Computed values

1. LuAlO3 (space group R3c): HSE calculated band gap 7.01 eV
2. cesium hexafluoroiodate(V) (CsIF$_6$) (space group #148): HSE calculated band gap 5.26 eV
3. LiLuO$_2$ (space group #166): HSE calculated band gap 6.04 eV
4. Sr$_2$GaNbO$_6$ (space group #87): r2SCANh calculated band gap 4.80 eV [measured: band gap 3.8 eV (powder, diffuse reflectance)]
5. AlGe$_4$Si$_5$ (space group #82), nonmagnetic calculation: r²SCAN calculated band gap 0.00 eV
6. Ra2YSbO6 (space group Fm-3m): HSE calculated band gap 5.33 eV
7. Si$_{10}$N$_{13}$ (space group #174): r2SCAN+rVV10 calculated band gap 4.38 eV [measured: SiN1.3 (alloy, amorphous): optical gap 4.65 eV (film, LPCVD at 830 C, as-deposited, ellipsometry)]
8. KCd(NO$_2$)$_3$ (space group #146): HSE calculated band gap 4.14 eV
9. Ca2SnO4 (space group Pbam): r2SCAN+rVV10 calculated band gap 3.51 eV [measured: band gap 5.05 eV]
10. Li4Ta2O5 (space group Pmma): HSE calculated band gap 1.72 eV
11. Sb$_2$O$_2$(SO$_4$) (space group #18): HSE calculated band gap 5.26 eV